DFT results

compound	space group	system	functional	remark	result	experiment
W4Se7Te	Cm	biaxial ε_∥ = -1.2%, (100) plane	PBE+D3(BJ)	-	lattice constant a 26.65 Å; lattice constant b 3.268 Å; lattice constant c 5.654 Å; density 9.769 g/cm³; mean distance to the nearest neighbour 2.545 Å; shortest distance from Te to its first shell of neighbours 2.705 Å	-
AuSn2	Pbca	-0.75% biaxial strain in the (001) plane	LDA	-	density of states within about 0.4 eV of the Fermi level 0.400 states/eV per atom	-
cubic double perovskite BYNO	-	+3.6% [110]/[001] shear strain	PET-OMAD-S (machine-learned potential)	without LO-TO splitting	highest zone-center phonon frequency 788 cm-1	unstrained Ba2YNbO6 (Fm-3m): highest zone-centre phonon = 806 cm⁻¹ (powder, Raman)
Ga2InSb3	Cm	-	PET-MAD-S 1.6+D3(BJ) (machine-learned potential)	-	lowest optical phonon at the zone centre (negative if imaginary) 39.34 cm⁻¹	-
2H-LiNbS2	P63/mmc	-	PET-MAD-S 1.6 (machine-learned potential)	-	volume 15.9 Å³/atom	volume = 15.49 Å³/atom (diffraction)
fluorite-type Sn2Pt	-	-	PET-OMAD-S (machine-learned potential)	-	volume 22.4 Å³/atom	volume = 22.25 Å³/atom (diffraction)
Ga2SeS	P-6m2	-	PBEsol+D3	-	theoretical band gap 1.00 eV	-
HfGeSiO6	P2	-	PBE	doubtful: it includes the strain energy of another functional's geometry	formation energy -2.51 eV/atom	-
NbTaMnO6	P4_2nm	-	SCAN	-	largest spin moment on one atom 4.415 μB	-
GaSbSe3	-	sheet	PBE	-	hole mass (harmonic mean over directions) 0.413 m_e	-
A-type yttrium oxide	P-3m1	biaxial ε_∥ = -2%, (10-10) plane	HSE06@PBE	-	theoretical smallest direct gap 6.466 eV	unstrained Y2O3 (Ia-3): band gap = 5.6 eV (approximate)
Li2TiO3	C2/c	-	PBE	-	volume 8.9 Å³/atom	-
InAgPt6	P4/mmm	biaxial ε_∥ = +1%, (110) plane	PBEsol	-	density of states within about 0.2 eV of the Fermi level 0.893 states/eV per atom; energy relative to the unstrained cell 2.911 meV/atom; mean in-plane stress, positive in tension 3.092 GPa	-
Ni2PtPdO4	C2/m	biaxial ε_∥ = +1.2%, (100) plane	LDA	-	density of states within about 0.2 eV of the Fermi level 0.683 states/eV per atom; energy relative to the unstrained cell 2.912 meV/atom; mean in-plane stress, positive in tension 4.037 GPa	-
TiNbSe2Te2	P3m1	-	r²SCAN+rVV10	doubtful: it includes the strain energy of another functional's geometry	formation energy -0.85 eV/atom	-
In4SeS3	Pm	-	PET-OMAD-S+D3(BJ) (machine-learned potential)	-	shear modulus (Hill average) 20.82 GPa; Young's modulus (Hill average) 54.58 GPa; Poisson's ratio (Hill average) 0.311; longitudinal speed of sound in a polycrystal 3.567 km/s; transverse speed of sound in a polycrystal 1.869 km/s; elastic Debye temperature 221.8 K	-
MnZn4S5	P3m1	-0.8% biaxial strain in the (11-20) plane	PBEsol	-	hole mass (harmonic mean over directions) 0.678 m_e; largest spin moment on one atom 4.454 μB	-
TiSiC2	P63mc	+3.38% shear strain between [1-100] and [0001]	PBE	-	mean distance to the nearest neighbour 1.922 Å; shortest distance from C to its first shell of neighbours 1.885 Å; longest distance from C to its first shell of neighbours 2.122 Å	-
Ni2SeS	P-6m2	under uniaxial strain of +1% in the [1-100] direction	SevenNet-l3i5 (machine-learned potential)	-	volume 14.4 Å³/atom	-
Al2PAs	R3m	-	PBEsol	-	lowest optical phonon at the zone centre (negative if imaginary) 85.77 cm⁻¹	-
Si2GeSn	P3m1	-	r2SCAN	without LO-TO splitting	highest zone-center phonon frequency 457 cm-1	-
TiO2(B)	C2/m	+2% uniaxial strain along [010], other dimensions held	Buckingham (force field)	-	energy relative to the unstrained cell 4.941 meV/atom; uniaxial stress, positive in tension 6.401 GPa	-
Na6SnWO8	P2	-	AM05	doubtful	hole mass (harmonic mean over directions) 2.697 m_e	-
BaAlGaO3Br2	P-62c	-	SevenNet-0 (machine-learned potential)	-	elastic constant C44 7.91 GPa; Poisson's ratio (Hill average) 0.270	-
MnCrPSb	P3m1	-	PBEsol	-	theoretical band gap 0.00 eV	-
BiAlO4	I-4	-	r2SCAN	-	theoretical smallest direct gap 2.431 eV	-
TaNbC2	P-6	on the lattice of TaNbN2	r²SCAN+rVV10+SOC	-	density of states within about 0.4 eV of the Fermi level 0.476 states/eV per atom	-
GaAgSeTe	P4/mmm	-	PET-OMAD-S (machine-learned potential)	-	volume 22.0 Å³/atom	-
Al2In3YN6	Cm	-	WC	-	theoretical band gap 0.82 eV	-
Cu9NiPt2	P4/mmm	biaxial ε_∥ = -2%, (110) plane	SevenNet-0 (machine-learned potential)	-	energy relative to the unstrained cell 7.435 meV/atom; mean in-plane stress, positive in tension -4.805 GPa	-
β-lithium antimonide	-	-	GW (G0W0 from PBE)	-	theoretical band gap 1.30 eV	band gap = 1.25 eV (β)
V4TaSc	F-43m	-	rSCAN	-	theoretical band gap 0.00 eV	-